Compound, Symmetry, System, expt., Theory, Remark, Result
rhombohedral CaSn4Te5, R-3m, -, -, r2SCAN+rVV10, -, heat of formation -0.58 eV per atom
monoclinic SbP3O9, Cc, -, -, diffusion Monte Carlo on cohesion (with LDA's fixed nodes), -, DMC cohesive energy 5.02 eV per atom
V4Mn3Os, Pmmm, -, -, r²SCAN, -, calculated E_gap 0.00 eV
alpha-MnO2 (100) surface, -, -, -, r2SCAN+U, -, surface energy γ 1.02 J/m^2
tetragonal Ca2IrIn8, P4/mmm, -, -, r²SCAN, -, volume per atom 24.1 Å³/atom
monoclinic SrY2Te4, P2/m, -, -, r2SCAN+rVV10, -, bulk modulus B 35 GPa
franklinite (ZnFe2O4), -, -, "ordered moment = 4 μB (for Fe, 4.2 K); ZnFe2O4 (spinel, Fd-3m): saturation magnetisation = 0.319 T (film, nanostructure, sputtered, annealed 200 C in air, nanocrystalline, cation-disordered, field in plane)", r2SCAN+U, -, largest atomic magnetic moment 4.01 Bohr magnetons; magnetization 0.00 T; energy of the lowest non-ferromagnetic order relative to the ferromagnetic state -6 meV per magnetic atom
monoclinic Mg4SiS6, Cc, -, -, "diffusion Monte Carlo on cohesion (with LDA's fixed nodes, against r2SCAN)", -, cohesive energy correction ΔE_coh from diffusion quantum Monte Carlo -0.03 eV per atom
TiNbAs, Pnma, -, -, r²SCAN, -, G 89 GPa; Young's modulus 227 GPa
tetragonal Fe3B2 (301) surface, P4/mbm, -, -, r²SCAN, -, electron work function 4.78 eV
Mn2FeB2, Cmmm, (101) surface, -, r²SCAN, -, electron work function 4.67 eV
double perovskite Sr2CuTeO6, -, -, -, a test of r2SCAN's magnetic order (no splitting calculated), not an altermagnet, average altermagnetic splitting ⟨ΔE⟩ from HSE06 0.000 eV
rhombohedral Li2Si, R-3m, -, Li2Si (C2/m): density = 1.364 g/cm³, r²SCAN, -, ρ 1.38 g/cc; formation energy ΔE_cp relative to the most competing phases 37 meV atom⁻¹; cohesive energy 2.84 eV per atom; D(E_F) 0.17 per eV per atom
thortveitite (Sc2Si2O7), -, -, "Young's modulus = 229 GPa (beta (type C), ceramic, 300 K, nanoindentation)", r²SCAN, -, G 78.3 GPa; Young's modulus 204 GPa
tetragonal K2SrF4, I-42d, -, -, r²SCAN, -, heat of formation -3.46 eV per atom
orthorhombic Tl4SI2 (210) surface, Pbam, -, -, r2SCAN+rVV10, perhaps lowered by a distortion, surface energy γ 0.25 J/m^2
tetragonal GdMgSn, I4/mmm, -, -, r²SCAN, -, G 40 GPa; Young's modulus 97 GPa
tetragonal Ru4ZnSi3, P4/mmm, -, -, r²SCAN, -, G 121 GPa; Young's modulus 314 GPa
Y4GeS3, R-3m, -, -, r²SCAN, -, bulk modulus B 84 GPa
Ti5ON4, Immm, (001) surface, -, r²SCAN, -, electron work function 2.23 eV
tetragonal CoGa4Al, I4/mcm, -, -, PBEsol, -, magnetic moment 0.00 μ_B/atom
Ho2Fe3Al, R-3m, (0001) surface, -, r²SCAN, -, surface energy γ 1.63 J/m^2
rhombohedral HgCdSeS, R3m, -, -, r²SCAN, -, heat of formation -0.51 eV per atom
Co25Al4, I-43m, -, -, r²SCAN, -, heat of formation -0.07 eV per atom